With r2SCAN+D4, we obtain for Ag2HfBr6 in R-3 an atomic volume of 28.9 Å^3/atom. Calculations on NaLaFeH6 in No. 216 with r²SCAN yield an atomic volume of 9.9 Å^3/atom. With r²SCAN, we obtain for LiBiS2 in No. 166 (non-spin-polarized) an atomic volume of 21.5 Å^3/atom. Calculations on Sr2HoNbO6 in Fm-3m with r²SCAN yield an atomic volume of 14.4 Å^3/atom. With r²SCAN, we obtain for TaNb4B6 in No. 38 an atomic volume of 10.8 Å^3/atom. With r²SCAN, we obtain for Sc15MgC8 in No. 156 an atomic volume of 18.0 Å^3/atom. With HSE, we obtain for CsLaMo2O8 in No. 15 an atomic volume of 15.0 Å^3/atom. With r²SCAN, we obtain for hexagonal WSi2 in No. 180 an atomic volume of 13.3 Å^3/atom. In the lab, WSi2 (I4/mmm) shows a volume of 13.48 Å³/atom (diffraction). Calculations on In5S7 in No. 12 with r²SCAN yield an atomic volume of 22.9 Å^3/atom. Calculations on InNb3O9 in P21 with r2SCAN+rVV10 yield an atomic volume of 11.9 Å^3/atom. Calculations on Sb6O8Se in R-3 with HSE yield an atomic volume of 18.4 Å^3/atom. Calculations on Zr5In2C3 in No. 166 with r²SCAN yield an atomic volume of 17.4 Å^3/atom.